First-principles data

Task: estimate the DFT-r2SCAN result for delafossite ScCuO2 [R-3m] (remark: doubtful: two programs disagree under PBEsol).
Answer: mean coefficient of linear thermal expansion at T = 300 K 3.408 ppm/°C

Q: What does MACE-MPA-0 (machine-learned potential) give for the sodium thallium indium bromide Na2TlInBr4 [P2/m]?
A: The volume is 33 A^3/atom.

Q: What does DFT-PBEsol give for the potassium oxide K2O [P4_2/mnm]?
A: The electron effective mass is 0.37 m_0.

Q: What does MACE-MPA-0 (machine-learned potential) give for AgMgVSO3 [P1]?
A: The bulk modulus B0 is 29 GPa.

Task: estimate the r2SCAN+rVV10 result for the Fe-Al compound FeAl [Cmcm].
Answer: DOS within ~0.2 eV of EF 0.435 states/eV per atom, average Fermi velocity 4.899 10⁵ m/s, spin polarisation of the electronic states near the Fermi level -29.17 % and maximum local spin moment 2.353 μ_B
Measurements on FeAl (Pm-3m) find an ordered moment of 0 μB (for Fe).

Task: estimate the DFT-r2SCAN result for the Zr-Ti-Pd compound ZrTiPd [P4/nmm] ((001) in-plane biaxial strain of +1.6%).
Answer: volume 18 A^3/atom

Task: estimate the DFT-PBEsol result for the magnesium yttrium oxide MgY2O4 [Cmcm].
Answer: formation energy from the elements -3.2 eV atom⁻¹

Task: estimate the vdW-DF-cx result for PdNb2S4Se2 [C2/m].
Answer: calculated electronic band gap 0.0 eV